Simulation summary

ReSSe (No. 156), keeping the WSSe lattice
functional: PBE+D3(BJ)
net spin moment: 0.02 μB per atom

Mn2ScSbO6 (No. 225)
functional: PBEsol
remark: not the ground state
net spin moment: 1.00 μB per atom

NaCr2F7 (C2/c)
functional: PBE+U
net spin moment: 0.00 μB per atom

Hf-Mn-Sn compound HfMn6Sn6 (No. 191)
functional: PBE
net spin moment: 0.98 μB per atom

CuTiF6 (copper titanium fluoride) (No. 2)
functional: HSEsol
net spin moment: 0.12 μB per atom

GdIr2Ga3 (Cmcm)
functional: PBE+U
net spin moment: 0.00 μB per atom

AlMn2B2 MAB phase (No. 65), +1% [100] uniaxial strain
functional: WC
net spin moment: 0.14 μB per atom

Ta-Co compound TaCo3 (No. 221), keeping the TaRu3 lattice
functional: PBE
net spin moment: 0.46 μB per atom

AlTiO3 (aluminum titanium oxide) (No. 156), P = 4.5 GPa
functional: PBEsol
net spin moment: 0.20 μB per atom

CoCl2 (cobalt chloride), two-dimensional (2D) nanosheet, uniaxially strained in-plane by +2%, normal to a shortest lattice vector
functional: HSEsol
net spin moment: 1.00 μB per atom

Co2FeSi (Fm-3m)
functional: LDA
net spin moment: 1.20 μB per atom
experiment: saturation moment per atom 1.5 μB (Heusler L2_1, low temperature magnetometry)

Sr2HfRuO6 (strontium hafnium ruthenium oxide) (No. 87), biaxially strained by +2% in the (100) plane
functional: PBEsol
net spin moment: 0.20 μB per atom